First-principles data

r2SCAN meta-GGA run on zinc-blende CdSe in F-43m finished: theoretical smallest direct gap = 1.039 eV [experiment: band gap = 1.7 eV (zincblende, 300 K)]
r2SCAN-L run on wurtzite gallium nitride in P6₃mc, shear strain of +4.5% between the [11̄00] and [112̄0] directions finished: theoretical smallest direct gap = 1.812 eV [experiment: unstrained GaN (2H, P63mc): band gap = 3.39 eV (direct)]
SCAN0 run on BaBi₂O₆ in P3̄1m, same cell size and shape as SrBi₂O₆ finished: theoretical smallest direct gap = 3.730 eV [experiment: unstrained BaBi2O6 (P-31m): band gap = 2.6 eV (powder, 295 K, diffuse reflectance)]
DFT (PBEsol) run on indium phosphate in Cmmm finished: theoretical smallest direct gap = 1.059 eV
HSE06 hybrid DFT run on Ba₃P₂O₂Se₆ in P3̄m1, -1.5% (0001) biaxial strain finished: theoretical smallest direct gap = 1.921 eV
HSE06 hybrid DFT run on PbLaNaSeTe2 in Cmcm finished: theoretical smallest direct gap = 1.941 eV
HSE06 hybrid DFT run on CsLaLuF₇ in Amm2 finished: theoretical smallest direct gap = 8.355 eV
r2SCAN meta-GGA run on HgZn7Te8 in P3m1 finished: theoretical smallest direct gap = 0.978 eV
WC run on Zn2PN3 in Cmc21, +2% uniaxial strain along [100], other dimensions held finished: theoretical smallest direct gap = 3.314 eV
HLE17 run on thallium indium diselenide in R3m finished: theoretical smallest direct gap = 1.041 eV [experiment: TlInSe2 (TlSe type, I4/mcm): smallest direct gap = 1.36 eV (single crystal, forbidden direct transition, extrapolated to zero pressure, optical absorption)]
HSE06 hybrid DFT run on AuGaSe2O8 in C2/m finished: theoretical smallest direct gap = 3.002 eV
HISS run on In₂ZnZrN₄ in Pm finished: theoretical smallest direct gap = 2.433 eV, hole mass (harmonic mean over directions) = 0.557 m_e
HSE12 run on strontium disulfide in I4/mcm, pressure: 1.5 GPa finished: theoretical smallest direct gap = 3.243 eV
vdW-DF3-opt1 run on Y2GeBr2 in R-3m finished: theoretical smallest direct gap = 0.537 eV
DFT (PBEsol) run on Y₃Sc₂InN₆ in C2/m, under uniaxial strain of +1.2% in the [010] direction finished: theoretical smallest direct gap = 0.621 eV
r2SCAN+D3(BJ) run on Ca₃Ga₃Si₂TaO₁₄ in P321 finished: theoretical smallest direct gap = 4.883 eV
HSE06 hybrid DFT run on TlHF₂ in R3̄m, under uniaxial strain of +0.5% in the [0001] direction finished: theoretical smallest direct gap = 5.631 eV
N12-SX run on HgCdSSe in P6₃mc finished: theoretical smallest direct gap = 0.773 eV
DD-r2SCANH run on Ba₂SrZnS₄ in P2/m finished: theoretical smallest direct gap = 3.188 eV
r2SCAN+D3(BJ) run on epsilon-indium monoselenide, under uniaxial strain of +2.4% in the [0001] direction finished: theoretical smallest direct gap = 1.005 eV [experiment: unstrained InSe (P-6m2): band gap = 1.31 eV (4 K, near-band-edge photoluminescence peak)]
r2SCAN0 run on BiSbGeO₅ in Cm, +2.4% [001] uniaxial strain, lateral dimensions fixed finished: theoretical smallest direct gap = 4.763 eV, energy relative to the unstrained cell = 3.291 meV/atom, uniaxial stress, positive in tension = 2.947 GPa
PBE0-1/3 run on Ag2CdSiS4 in Pmn21, +3.6% shear strain between [010] and [100] finished: theoretical smallest direct gap = 3.557 eV, energy relative to the unstrained cell = 1.451 meV/atom, shear stress = 0.577 GPa [experiment: unstrained Ag2CdSiS4 (Pmn21): band gap = 2.56 eV (powder, diffuse reflectance)]
HSE06 hybrid DFT run on hexagonal chromium disilicide, under uniaxial strain of +1.5% in the [112̄0] direction finished: theoretical smallest direct gap = 1.579 eV, energy relative to the unstrained cell = 3.258 meV/atom, uniaxial stress, positive in tension = 6.053 GPa [experiment: unstrained CrSi2 (P6222): smallest direct gap = 0.67 eV (optical absorption)]
B3PW91 run on As₂SnSe₅ in P1, same cell size and shape as Sb₂SnSe₅ finished: theoretical smallest direct gap = 2.103 eV